Computed values

According to rMS-RPBEl, LaNi2S4 [I41/a, no. 88] has a largest single-site spin moment (m_max) of 0.460 Bohr magnetons.

At the DFT (PBEsol) level, TiNb3Co7Al [R3m, no. 160] (remark: doubtful) shows a largest single-site spin moment (m_max) of 0.542 Bohr magnetons.

According to PBEsol+U+D3(BJ), UCu2P2O10 [C2/m, no. 12] has a largest single-site spin moment (m_max) of 0.609 Bohr magnetons.

At the DFT (PBEsol) level, FeCuC5N6O [I4mm, no. 107] (biaxially strained by +1.6% in the (110) plane, cell otherwise fixed) shows a largest single-site spin moment (m_max) of 0.633 Bohr magnetons, a total energy per atom referenced to zero strain of 2.538 meV/atom and a mean biaxial stress (tension positive) of 1.485 GPa.

According to DFT (PBEsol), Mn3WO6 [R-3, no. 148] ([11-20] axis strained uniaxially by -0.5%) (remark: not the ground state) has a largest single-site spin moment (m_max) of 4.363 Bohr magnetons, a total energy per atom referenced to zero strain of 0.143 meV/atom and a uniaxial stress (tension positive) of -0.593 GPa. In the lab, unstrained Mn3WO6 (Ni3TeO6-type, R3) shows an ordered moment of 4.4 μB (for Mn, 5 K, neutron powder diffraction).

According to HSEsol, YFe2S6 [P-31m, no. 162] has a largest single-site spin moment (m_max) of 0.530 Bohr magnetons.

At the HLE16 level, Mg5Ni3O8 [R-3m, no. 166] (magnetic configuration: parallel) shows a largest single-site spin moment (m_max) of 1.449 Bohr magnetons.

At the hybrid DFT (HSE06) level, CuFeCoSnGe [Pmma, no. 51] (+−+− spin arrangement) shows a largest single-site spin moment (m_max) of 2.696 Bohr magnetons.

At the DFT (PBEsol) level, CoO (cobalt(II) oxide) [F-43m, no. 216] (spin arrangement: tetrahedral) (remark: doubtful) shows a largest single-site spin moment (m_max) of 1.764 Bohr magnetons and a total energy relative to the calculation initialised with parallel magnetic moments of -35.37 meV per Co atom. In experiments on CoO (Fm-3m), the ordered moment is 3.8 μB (for Co, bulk).

According to DFT (r2SCAN), NdCuSn3 [I4mm, no. 107] (remark: not the ground state) has a largest single-site spin moment (m_max) of 3.099 Bohr magnetons.

According to r2SCAN+D3(BJ), NdBr3 (neodymium bromide) [Cmcm, no. 63] has a largest single-site spin moment (m_max) of 2.728 Bohr magnetons.

At the rVV10+SOC level, alpha-O [C2/m] shows a largest single-site spin moment (m_max) of 0.809 Bohr magnetons and a largest orbital moment magnitude on any atom of 0.001 Bohr magnetons.

At the GAM level, FeSbO4 [I41md] shows a largest single-site spin moment (m_max) of 3.996 Bohr magnetons.

According to PBEsol+SOC, antifluorite K2ReCl6 [Fm-3m] (remark: not the ground state) has a largest single-site spin moment (m_max) of 2.192 Bohr magnetons and a largest orbital moment magnitude on any atom of 0.071 Bohr magnetons. Experimentally, K2ReCl6 (Fm-3m) has an ordered moment of 2.6 μB (for Re, neutron diffraction).

At the hybrid DFT (HSE06) level, Mn4SSe3 [Amm2, no. 38] (remark: not the ground state) shows a largest single-site spin moment (m_max) of 4.559 Bohr magnetons.

According to DFT (PBEsol), NaLi2MoF6 [R-3] (remark: doubtful: two programs disagree under PBEsol) has a largest single-site spin moment (m_max) of 2.535 Bohr magnetons.